[r2SCAN+rVV10] Au7Zn (space group Fm-3m): atomic volume = 16.9 Å3/atom
[r2SCAN meta-GGA] Cs7RbMg4(SeO4)8·24H2O (space group P1, No. 1): atomic volume = 12.3 Å3/atom
[r2SCAN+rVV10] LaMgGa4 (space group P6/mmm, No. 191): atomic volume = 20.2 Å3/atom
[r2SCAN+rVV10] BaAg2SnS4 (space group I222, No. 23): atomic volume = 24.8 Å3/atom [experiment: volume 24.78 Å³/atom (diffraction)]
[r2SCAN+rVV10] arsenopyrite-type RuAsS: atomic volume = 16.1 Å3/atom
[r2SCAN+D4] Lu2Te5O13 (space group P-1, No. 2): atomic volume = 14.8 Å3/atom [experiment: volume 14.93 Å³/atom (diffraction)]
[DFT-LDA] Bi3TeS6 (space group P21/m, No. 11): atomic volume = 25.1 Å3/atom
[r2SCAN meta-GGA] Ba2Cu3VS6 (space group C2/c, No. 15): atomic volume = 22.0 Å3/atom
[HSEsol] Ag16In15AlSe16S16 (space group C2): atomic volume = 25.2 Å3/atom
[r2SCAN+rVV10] hexagonal yttrium indium oxide (space group P63cm, No. 185): atomic volume = 13.9 Å3/atom [experiment: volume 13.86 Å³/atom (diffraction)]
[r2SCAN+rVV10] Mg2TeSe (space group I-42d, No. 122): atomic volume = 29.5 Å3/atom
[r2SCAN meta-GGA] HfZr27Te26 (space group Amm2), no spin: atomic volume = 24.3 Å3/atom
[r2SCAN meta-GGA] Zr2Co2In (space group P4/mbm, No. 127): atomic volume = 17.4 Å3/atom
[r2SCAN+rVV10] Cu2SiSeS2 (space group Imm2, No. 44): atomic volume = 18.3 Å3/atom
[DFT (PBEsol)] AlB2-type chromium diboride: atomic volume = 7.5 Å3/atom [experiment: volume 7.82 Å³/atom (diffraction)]
[r2SCAN meta-GGA] Sc11Ru4 (space group Fm-3m, No. 225): atomic volume = 19.8 Å3/atom